When IrScBa$_{2}$O$_{3}$ [Cmcm, #63] is calculated with r²SCAN, the E$_{form}$ is -2.56 eV/atom. When the AlPd$_{2}$La$_{2}$ (001) surface [Immm, #71] is calculated with RPBE, the ΔE$_{ads}$ of undissociated N$_{2}$ at the RPBE level is -0.37 eV. In the lab, Zn3P2S8 (P-4n2) shows a band gap of 3.12 eV (optical). When Zn3P2S8 [P-4n2] is calculated with HSE, the theoretical smallest direct gap is 3.46 eV. When MoNbN$_{3}$ [Cmcm, #63] is calculated with r²SCAN (remark: the magnetic order is undecided), the net magnetic moment μ is 0.03 Bohr magnetons per atom.